Simulation summary

When Hf₄CN₃ in Pmmm is calculated with DFT-r2SCAN (remark: without LO-TO splitting), the highest-frequency Γ mode without LO–TO splitting is 618 1/cm. When BaSc2O2 in I4/mmm is calculated with DFT-HSE06 (remark: without LO-TO splitting), the highest-frequency Γ mode without LO–TO splitting is 548 1/cm. When Sn₄PbTe₅ in I4 is calculated with PET-OMat-S (machine-learned potential) (remark: without LO-TO splitting), the highest-frequency Γ mode without LO–TO splitting is 100 1/cm. When Sr₂HfPtO₆ in C2/m (-1.5% biaxial strain in the (001) plane) is calculated with DFT-PBEsol (remark: without LO-TO splitting), the highest-frequency Γ mode without LO–TO splitting is 817 1/cm. We ran DFT-r2SCAN on In3Al2P3As2 in R3m (remark: without LO-TO splitting) and found that its highest-frequency Γ mode without LO–TO splitting is 438 1/cm. When SrAu₂CuGe in Imm2 is calculated with PET-MAD-S 1.6 (machine-learned potential) (remark: without LO-TO splitting), the highest-frequency Γ mode without LO–TO splitting is 233 1/cm. We ran HSE06+D3 on LaFClI in R3m (+1.5% biaxial strain in the (0001) plane) (remark: without LO-TO splitting) and found that its highest-frequency Γ mode without LO–TO splitting is 274 1/cm. We ran DFT-r2SCAN on AgAlO2 in Pna21 (+1.2% shear strain between [001] and [010]) (remark: without LO-TO splitting) and found that its highest-frequency Γ mode without LO–TO splitting is 871 1/cm. Measurements on unstrained AgAlO2 (3-layer polytype, R-3m) find a highest zone-centre phonon of 711 cm⁻¹ (powder, Raman). We ran DFT (LDA) on PtNiSi in P4₂/mmc (remark: without LO-TO splitting) and found that its highest-frequency Γ mode without LO–TO splitting is 441 1/cm. When Zn2SSe in I-42d (-1% biaxial strain in the (110) plane) is calculated with DFT-r2SCAN (remark: without LO-TO splitting), the highest-frequency Γ mode without LO–TO splitting is 319 1/cm. We ran CAM-B3LYP on CdAlSbSe in R3m (-3% biaxial strain in the (0001) plane, other dimensions held) (remark: without LO-TO splitting) and found that its highest-frequency Γ mode without LO–TO splitting is 366 1/cm. We ran MACE-MPA-0 (machine-learned potential) on KNaS in P6₃/mmc (remark: without LO-TO splitting) and found that its highest-frequency Γ mode without LO–TO splitting is 251 1/cm.